crystal	symmetry	theory	result	experiment
Hf-Fe-Pd-Al compound HfFePdAl	F-43m	r2SCAN meta-GGA	formation energy from the elements -0.52 eV per atom	-
Sc-Mg-Pt-In compound ScMgPtIn	F-43m	r2SCAN meta-GGA	formation energy from the elements -0.73 eV per atom	-
tin tantalum oxide SnTa2O6	C2/m	r2SCAN meta-GGA	per-atom electron population of the occupied Sn(5s) states 1.9; occupied Sn 5s band center relative to the valence band maximum -3.87 eV; per-atom electron population of the occupied Sn(5p) states 0.8; occupied Sn 5p band center relative to the valence band maximum -4.61 eV; per-atom electron population of the occupied Ta(5d) states 2.4; occupied Ta 5d band center relative to the valence band maximum -5.30 eV	-
tetradymite-type Bi2Te2Se	-	r²SCAN+rVV10	EFG Vzz (Se) 3.16 ×10²¹ V/m²; ηQ(Se) 0.00	-
Y-Zr-Au-Zn compound YZrAu4Zn2	P4/mmm	r2SCAN meta-GGA	density of states at the Fermi energy including spin-orbit interaction 0.47 per eV per atom	-
Y3Co2Sn7	Cmmm	r2SCAN meta-GGA	interband ε2 at 0.5 eV 38; interband ε2 at 0.75 eV 28; interband ε2 at 1 eV 27; interband ε2 at 1.25 eV 26; interband ε2 at 1.5 eV 27; interband ε2 at 2 eV 25	-
CsTaVS5	P-1	HSE06 hybrid DFT	calculated band gap 1.43 eV	-
titanium aluminum nitride Ti4AlN2	Cmcm	r2SCAN meta-GGA	real part of the dielectric function at 633 nm 2.7; optical dielectric constant (imaginary part, 633 nm) 20	-
Cs2NaPCl6	Fm-3m	r²SCAN+rVV10	EFG Vzz (Cs) 0.00 ×10²¹ V/m²; EFG Vzz (Na) 0.00 ×10²¹ V/m²; EFG Vzz (P) 0.00 ×10²¹ V/m²; EFG Vzz (Cl) 15.2 ×10²¹ V/m²; ηQ(Cl) 0.00; Cl quadrupolar coupling constant CQ (absolute value) 30.1 MHz	-
barium strontium tin selenide Ba2SrSnSe4	P2/m	HSE06 hybrid DFT	calculated band gap 2.35 eV	-
AgMoO3F	P21/m	r2SCAN meta-GGA	46 component of the elastic stiffness tensor in Voigt notation -1.4 GPa	-
O'3-NaNiO2	C2/m	r²SCAN+U	dE_g/dP -0.6 meV/GPa; calculated band gap volume deformation potential 0.07 eV; calculated logarithmic volume derivative of the minimum direct bandgap -0.07 eV; d ln μ/d ln V of the magnetic moment μ 0.78; bulk modulus of elasticity 123 GPa	bulk modulus 119.6 GPa (monoclinic Jahn-Teller distorted layered, 290 K, high-pressure neutron powder diffraction)
tetragonal NiCr2O4	-	HSE06 hybrid DFT	calculated band gap 3.22 eV	NiCr2O4 (spinel, Fd-3m): optical gap 1.8 eV (ceramic, 298 K, UV-Vis absorption)
manganese cobalt germanide MnCoGe	P4/nmm	r2SCAN meta-GGA	Bader partial charge averaged over Mn sites 0.77 e; Bader partial charge averaged over Co sites -0.29 e; Bader partial charge averaged over Ge sites -0.48 e	-
C8H6N4O2	P21/c	r²SCAN+rVV10	Bader partial charge averaged over C sites 0.38 e; Bader partial charge averaged over H sites 0.21 e; Bader partial charge averaged over O sites -1.24 e; Bader partial charge averaged over N sites -0.46 e	-
Ca-Pd-Al compound Ca3PdAl3	C2/m	r2SCAN meta-GGA	formation energy from the elements -0.45 eV per atom	-
LiLuPtPb	F-43m	r2SCAN meta-GGA	R(450 nm) 63 %; R(550 nm) 50 %; R(633 nm) 50 %; R(650 nm) 49 %	-
CsFeAsF6	C2	r²SCAN+U shifted to the HSE06 gap	RI at 589 nm (along b) 1.51; refractive index (589 nm, 16° from c) 1.54; index of refraction at 589 nm along a principal axis tilted 14° from a 1.59	-
SrPb2SnBr8	P2/m	r²SCAN shifted to the HSE06 gap+SOC	refractive index in the long-wavelength limit 2.15; ion-clamped dielectric constant 4.63; refractive index at a wavelength of 589 nm 2.31; double refraction at long wavelengths 0.022; refractive-index anisotropy at 589 nm 0.026; E_onset (direct absorption, α = 1/μm) 2.81 eV	-
barium cerium indium sulfide Ba2CeInS5	Cmc2_1	r²SCAN+rVV10	electron mass parallel to the a-axis 0.23 m_0; conduction-band effective mass along c 0.42 m_0; conduction-band effective mass along b 0.82 m_0	-
calcium lanthanum silicide Ca3LaSi8	P-4m2	r2SCAN meta-GGA	lightness (L*) 75; CIELAB a* 3; color parameter b* 4; metric chroma C*ab 5	-
calcium niobium vanadium oxide Ca2NbVO6	P2_1/c	r²SCAN+U	⟨μ_spin(V)⟩ including induced moments 2 μ_B	-
RbVBr3	P-3c1	r²SCAN+U+rVV10	average Bader volume per Rb atom 29.2 Å³; average Bader volume per V atom 11.8 Å³; average Bader volume per Br atom 35.7 Å³	-
W2CoPt	I4/mmm	r2SCAN meta-GGA	interband ε2 at 3 eV 24; interband ε2 at 5 eV 12	-
potassium magnesium hafnium selenide K2MgHf2Se6	C2/m	HSE06 hybrid DFT	calculated band gap 2.12 eV	-
Na8Bi2Se	Immm	r²SCAN+rVV10	per-atom electron population of the occupied Bi(6s) states 1.8; occupied Bi 6s band center relative to the valence band maximum -9.68 eV; per-atom electron population of the occupied Bi(6p) states 4.7; occupied Bi 6p band center relative to the valence band maximum -1.06 eV; per-atom electron population of the occupied Se(4p) states 5.3; occupied Se 4p band center relative to the valence band maximum -2.62 eV	-
hafnium niobium boride Hf2NbB2	P4/mbm	r2SCAN meta-GGA	per-atom electron population of the occupied Hf(5d) states 2.9; occupied Hf 5d band center relative to the Fermi level -2.05 eV; per-atom electron population of the occupied Nb(4d) states 4.2; occupied Nb 4d band center relative to the Fermi level -1.55 eV; per-atom electron population of the occupied B(2p) states 2.6; occupied B 2p band center relative to the Fermi level -2.63 eV	-
EuZn5	P6/mmm	r2SCAN meta-GGA	real part of the dielectric function at 633 nm -1.6; optical dielectric constant (imaginary part, 633 nm) 23	-
Pr-Sn compound Pr3Sn	Pm-3m	r2SCAN meta-GGA	formation energy from the elements -0.51 eV per atom	-
cesium yttrium zirconium selenide Cs2Y2ZrSe6	C2/m	r²SCAN+rVV10 shifted to the HSE06 gap	calculated onset–gap separation (E_onset − E_gap) 0.64 eV; E_onset (direct absorption, α = 10/μm) 2.97 eV; α_dir(589 nm) 0.00 per μm; ideal solar cell efficiency for a 0.5 μm thick absorber with direct absorption only 5.0 %	-
GdTiGe	I4/mmm	r2SCAN meta-GGA	mean imaginary dielectric constant ε₂ due to interband transitions at wavelengths of 800 to 2500 nm 19	-
Rb2TcCl4F2	C2/m	r²SCAN+rVV10	net spin moment 0.00 μB per atom	-